Crystal; Space group; System; Functional; Remark; Result; expt.
orthorhombic CaCl2; Pnnm; -; GGA-PBEsol; -; "ρ 2.221 g/cm3; nearest-neighbor distance averaged over all atoms 2.716 angstrom; unit-cell edge length a 6.296 angstrom; lattice constant b 6.382 angstrom; unit-cell edge length c 4.130 angstrom; average of the 3 shortest interatomic distances from the Cl site 2.718 angstrom"; density 2.15 g/cm³ (hydrophilite), a = 6.261, b = 6.429, c = 4.167 Å (298 K, X-ray powder diffraction, on the paper's own axes)
MnCoNi6; P4/mmm; -1% uniaxial strain along [001]; MEAM (force field); -; average volume per atom 11 Å^3/atom; -
MgCdF₄; Cmmm; (010) biaxial strain, ε_∥ = +3%, ε_⊥ = 0; GGA-PBEsol; doubtful; wavenumber of the lowest-lying optical phonon at the Brillouin zone centre (negative if imaginary) 87.15 cm⁻¹; -
YScSi₂O₇; C2; -0.8% isotropic strain within the (100) plane; GGA-PBEsol; -; average volume per atom 12 Å^3/atom; -
Fe₂Co₃Pt₃; P4mm; -0.5% [100] uniaxial strain; PET-OMat-S (machine-learned potential); -; average volume per atom 13 Å^3/atom; -
LuYSc2O6; R32; -; r²SCAN; -; directional harmonic mean hole mass ⟨1/m_h*⟩⁻¹ 0.788 m0; -
PbSrHfSnO₆; Pmmm; pressurized to 6 GPa; GGA-PBE; -; "maximum distance from O to its first-shell neighbors 2.053 angstrom; relative volume variation -3.539 %"; -
orthorhombic tridymite (SiO₂); C222₁; +0.75% isotropic strain within the (001) plane; GGA-PBE; -; calculated VBM–CBM gap 5.6 eV; unstrained SiO2 (phase not stated): band gap 9.0 eV (300 K)
RuNi₃Ge₂Si₂; Pm; -; GGA-PBE; -; electronic density of states near the Fermi level (within about 0.2 eV) 0.255 states/eV per atom; -
CdCu₃O₄; P3m1; -; PBE+U; -; "electronic density of states near the Fermi level (within about 0.2 eV) 0.393 states/eV per atom; spin polarization near E_F -76.45 %; max. atomic spin moment m_s 0.717 Bohr magnetons"; -
Sr₂ZrTiO₆; P4/mmm; -; SevenNet-0 (machine-learned potential); -; average volume per atom 14 Å^3/atom; -
Nb₂O₅; Pbam; +0.5% [010] uniaxial strain; r²SCAN; doubtful; directional harmonic mean hole mass ⟨1/m_h*⟩⁻¹ 3.920 m0; -
WReS3Se; -; sheet; GGA-PBE; -; "nearest-neighbor distance averaged over all atoms 2.422 angstrom; thickness d from the bottommost to the topmost atom 3.425 angstrom; unit-cell edge length a 3.192 angstrom; lattice constant b 5.562 angstrom; average of the 6 shortest interatomic distances from the Re site 2.431 angstrom"; -
ScYAl₂O₆; R32; pressurized to 4.5 GPa; GGA-PBEsol; -; "unit-cell edge length a 5.160 angstrom; unit-cell edge length c 12.41 angstrom; ρ 4.939 g/cm3; nearest-neighbor distance averaged over all atoms 1.918 angstrom; shortest Al–neighbor distance in the first coordination shell 1.854 angstrom; maximum distance from Al to its first-shell neighbors 1.890 angstrom"; -
cubic perovskite BaTiO₃; -; -; LAK; -; calculated VBM–CBM gap 2.3 eV; band gap 3.41 eV (thermal gap from high-temperature equilibrium conductivity (above 600 C), conductivity minimum vs PO2)
GaAlN2; P3m1; -; LDA; -; calculated VBM–CBM gap 2.8 eV; -
MoAlN2; P4/mmm; on the lattice of MoVN2; r2SCAN+rVV10; doubtful; electronic density of states near the Fermi level (within about 0.2 eV) 0.495 states/eV per atom; -
monoclinic InSe; -; -; HSE; -; calculated minimum direct band gap 1.662 eV; InSe (hexagonal layered): smallest direct gap 1.4 eV
rock-salt SrTe; Fm-3m; -0.8% isotropic strain within the (001) plane; GGA-PBEsol; -; average volume per atom 36 Å^3/atom; -
GeSi₂O₆; C222; -; GGA-PBE; doubtful; directional harmonic mean hole mass ⟨1/m_h*⟩⁻¹ 3.097 m0; -
In₂O; Pn-3m; -; PET-MAD-S 1.6 (machine-learned potential); -; average volume per atom 21 Å^3/atom; -
Bi₂Te₃; -; two-dimensional crystal; GLLB-SC; -; calculated VBM–CBM gap 1.8 eV; -
Zn₂SiGeN₄; Pc; -; MACE-MPA-0 (machine-learned potential); -; K_0 180 GPa; -
PtPbCSn; P3m1; pressurized to 12 GPa; RPBE; -; calculated VBM–CBM gap 0.0 eV; -
SnSi₅; Imm2; -1% isotropic strain within the (001) plane; PET-OMAD-S (machine-learned potential); -; average volume per atom 22 Å^3/atom; -
TiCl3; -; sheet; revPBE; -; max. atomic spin moment m_s 0.760 Bohr magnetons; -
ZrTaNbN₃; Amm2; -; PET-OMat-S (machine-learned potential); without LO-TO splitting; maximum zone-center phonon frequency (no LO-TO splitting) 642 cm⁻¹; -
HgZnSe₂; P3m1; +1.2% [1-100] uniaxial strain; GGA-PBEsol; -; strain averaged over the two transverse directions -0.423 %; -
InBNAs; Cm; -; PBE+D3(BJ); -; "ρ 5.217 g/cm3; nearest-neighbor distance averaged over all atoms 1.735 angstrom; unit-cell edge length a 4.287 angstrom; lattice constant b 6.104 angstrom; unit-cell edge length c 5.545 angstrom; ∠(a, c) of the conventional cell 109.7 °"; -
ZrSi₅C₅Sn; Cm; -; GGA-PBE; -; electronic density of states near the Fermi level (within about 0.4 eV) 0.226 states/eV per atom; -
Fe₅CdO₈; F-43m; -; SevenNet-l3i5 (machine-learned potential); -; "polycrystalline shear modulus in the Voigt-Reuss-Hill approximation 40.70 GPa; modulus of elasticity (Hill average) 111.8 GPa; elastic stiffness c11 175.0 GPa; elastic stiffness c12 133.1 GPa; elastic stiffness c44 63.34 GPa; ν_VRH 0.373"; -
SrFeO₂; P4/mmm; magnetic moments reversed on every other (001) plane; LDA; -; "unit-cell edge length a 3.742 angstrom; unit-cell edge length c 3.524 angstrom; ρ 5.905 g/cm3; nearest-neighbor distance averaged over all atoms 2.046 angstrom"; SrFeO2 (P4/mmm): a = 3.991, c = 3.475 Å (295 K, synchrotron powder X-ray diffraction)